Computed values

Ti4C2SbAs [P-6m2]
functional: HSE06
density of states within about 0.2 eV of the Fermi level: 0.426 states/eV per atom

BeHg3S4 [I-42m], -1% biaxial strain in the (001) plane
functional: r2SCAN+D3(BJ)-ATM
volume: 22.0 Å³ per atom

RhZn2Al6 [P-62m]
functional: HSE06
lowest optical phonon at the zone centre (negative if imaginary): 82.77 cm⁻¹

Ni9Ga2Ge [P-3m1]
functional: PBEsol
energy of formation: -0.32 eV per atom

YScSeS [Pm]
functional: r²SCAN
volume: 20.9 Å³ per atom

GeSi2C2Sn [I-4m2]
functional: HSE06
energy of formation: 0.48 eV per atom

Ba2Ga2O5 [C2/m]
functional: r2SCAN+D3(BJ)-ATM
calculated band gap: 3.58 eV

FrYSe2 [R-3m]
functional: r2SCAN+SOC
volume: 33.4 Å³ per atom

ScZn3AlO6 [R3m]
functional: PBEsol
bulk modulus: 169 GPa

K2SCl4I2 [I4/m]
functional: r²SCAN
density: 2.994 g/cm³
mean distance to the nearest neighbour: 2.640 Å
lattice constant a: 7.354 Å
lattice constant c: 10.38 Å
mean distance from I to its nearest neighbour: 2.733 Å

Cs2GeF4Br2 [I4/mmm]
functional: r2SCAN+SOC
hole mass (harmonic mean over directions): 3.169 m_e

Sc2SbSe [R3m]
functional: PET-MAD-S 1.6 (machine-learned potential)
volume: 23.5 Å³ per atom

half-Heusler YPdSb [F-43m]
functional: rSCAN
volume: 23.6 Å³ per atom

Sn8SSe6Te [Cmmm]
functional: r²SCAN
volume: 27.5 Å³ per atom

Zn4Sn3GeN8 [P1]
functional: TM
mean electron mass: 0.08 electron masses

full-Heusler HfRu2Sn
functional: r²SCAN
density of states within about 0.2 eV of the Fermi level: 0.100 states/eV per atom

Mg2Si2P3As [C2]
functional: PET-OMAD-S (machine-learned potential)
shear modulus (Hill average): 27.66 GPa
Young's modulus (Hill average): 73.26 GPa
Poisson's ratio (Hill average): 0.324
longitudinal speed of sound in a polycrystal: 6.329 km/s
transverse speed of sound in a polycrystal: 3.228 km/s
elastic Debye temperature: 388.4 K

SrCaAuP [F-43m]
functional: PBEsol
elastic constant C44: 20.42 GPa
Poisson's ratio (Hill average): 0.278
longitudinal speed of sound in a polycrystal: 3.878 km/s
transverse speed of sound in a polycrystal: 2.150 km/s
elastic Debye temperature: 248.3 K

Lu2O2S [P-3m1]
functional: HISS+SOC
calculated smallest direct gap: 4.706 eV
experimental value: optical gap = 4.48 eV (at an unstated temperature, by diffuse reflectance, on a powder)

ordered Sr0.5Ca0.5O [R-3m]
functional: PET-OMat-S (machine-learned potential)
volume: 15.9 Å³ per atom

In2Al3P4Sb [R3m], +2% biaxial strain in the (11-20) plane
functional: r2SCAN+D3(BJ)
volume: 24.6 Å³ per atom

Au2In5Sn3 [P1]
functional: HSE06
volume: 24.9 Å³ per atom

HfGeS2 [R-3m]
functional: PBEsol
remark: without LO-TO splitting
top optical phonon: 355 cm⁻¹

MgLa2HfO6 [R3]
functional: MACE-MPA-0 (machine-learned potential)
energy of formation: -3.51 eV per atom